{"formula": "AgCo4Ti5", "sg": "P4/mmm", "case": "+1.5% [110] uniaxial strain", "xc": "DFT-PBEsol", "remark": "doubtful", "magnetic moment [μB/atom]": 0.25}
{"formula": "H2Pb2O3", "sg": "P-3m1", "xc": "rev-vdW-DF2", "calculated smallest direct gap [eV]": 1.093}
{"formula": "RuLu", "sg": "Pm-3m", "xc": "DFT-PBEsol", "density of states within about 0.2 eV of the Fermi level [states/eV per atom]": 1.044, "mean Fermi velocity [10⁵ m/s]": 4.951, "shear modulus (Hill average) [GPa]": 57.77, "Young's modulus (Hill average) [GPa]": 152.4, "elastic constant C11 [GPa]": 231.9, "elastic constant C12 [GPa]": 94.30}
{"formula": "NaMn3O6", "sg": "C2/m", "xc": "LDA+U", "magnetic moment [μB/atom]": 1.00}
{"formula": "BeHg3S4", "sg": "P-43m", "case": "+2.4% biaxial strain in the (001) plane", "xc": "M06-SX", "calculated smallest direct gap [eV]": 1.582}
{"formula": "HfLi2F6", "sg": "P312", "xc": "SCAN", "calculated smallest direct gap [eV]": 7.978}
{"formula": "C15 Co2Zr", "case": "ε_biax = +1.5% in the (001) plane, all other strains zero", "xc": "EAM (force field)", "remark": "without LO-TO splitting", "highest zone-center phonon [cm-1]": 358}
{"formula": "Cu3PS4", "sg": "I-42m", "xc": "DFT-PBEsol", "volume [Å³/atom]": 16.8, "experimental value": "Cu3PS4 (Pmn21): volume 17.52 Å³/atom (diffraction)"}
{"formula": "InZnAsSe", "sg": "R3m", "case": "+4.5% (0001) biaxial strain", "xc": "WC", "energy relative to the unstrained cell [meV/atom]": 33.32, "mean in-plane stress, positive in tension [GPa]": 4.503}
{"formula": "Li7Nb12N24", "sg": "P-1", "xc": "DFT-HSE06", "calculated band gap [eV]": 0.00}
{"formula": "Pd7Au2", "sg": "P-31m", "xc": "DFT-r2SCAN", "density of states within about 0.2 eV of the Fermi level [states/eV per atom]": 1.540}
{"formula": "C7H7BrN2O", "sg": "P-1", "xc": "r2SCAN+D3(BJ)", "bulk modulus [GPa]": 13}
{"formula": "Al4Ga2Sb3As3", "sg": "Cm", "xc": "MACE-MPA-0 (machine-learned potential)", "elastic Debye temperature [K]": 276.3}
{"formula": "Al3BNP3", "sg": "Cm", "case": "ε_biax = +2% in the (010) plane, all other strains zero", "xc": "DFT-PBEsol", "reflectance at 589 nm [%]": 32.94, "refractive index at 589 nm": 3.662, "extinction coefficient at 589 nm": 0.330, "refractive index at 193 nm": 1.646, "extinction coefficient at 193 nm": 2.658}
{"formula": "Sn2Nb", "sg": "Fddd", "xc": "SOGGA11", "density of states within about 0.4 eV of the Fermi level [states/eV per atom]": 0.534}
{"formula": "Hf2PdNiSi4", "sg": "Pm", "xc": "SCAN+rVV10", "reflectance at 589 nm [%]": 53.39, "refractive index at 589 nm": 3.696, "extinction coefficient at 589 nm": 3.109, "refractive index at 193 nm": 1.728, "extinction coefficient at 193 nm": 2.549}
{"formula": "Sc2Te3", "sg": "Fmm2", "xc": "rev-vdW-DF2", "formation energy [eV/atom]": -1.21}
{"formula": "NaKSe", "sg": "Cmme", "xc": "WC", "remark": "doubtful: it includes the strain energy of another functional's geometry", "formation energy [eV/atom]": -0.90}
{"formula": "C12H6N2O2S2", "sg": "P21/c", "case": "at 4 GPa", "xc": "rev-vdW-DF2", "remark": "doubtful", "hole mass (harmonic mean over directions) [m_e]": 2.579}
{"formula": "InPtMn2", "sg": "F-43m", "xc": "MACE-MPA-0 (machine-learned potential)", "bulk modulus [GPa]": 129}
{"formula": "AlNi6Mo5", "sg": "Immm", "xc": "DFT-r2SCAN", "elastic Debye temperature [K]": 426.9}
{"formula": "HgLi2SiS2Se2", "sg": "Fmm2", "xc": "DFT-HSE06", "calculated smallest direct gap [eV]": 2.549, "shear modulus (Hill average) [GPa]": 18.78, "Young's modulus (Hill average) [GPa]": 48.75, "Poisson's ratio (Hill average)": 0.298, "longitudinal speed of sound in a polycrystal [km/s]": 3.881, "transverse speed of sound in a polycrystal [km/s]": 2.083}
{"formula": "Al3Cr", "sg": "I4/mmm", "xc": "DFT-PBEsol", "remark": "not the ground state", "lattice constant a [Å]": 3.791, "lattice constant c [Å]": 15.95, "density [g/cm³]": 3.852, "mean distance to the nearest neighbour [Å]": 2.681, "shortest distance from Cr to its first shell of neighbours [Å]": 2.681, "longest distance from Cr to its first shell of neighbours [Å]": 2.765}
{"formula": "ZnCo4Zr2Y", "sg": "R-3m", "xc": "DFT-r2SCAN", "magnetic moment [μB/atom]": 0.28}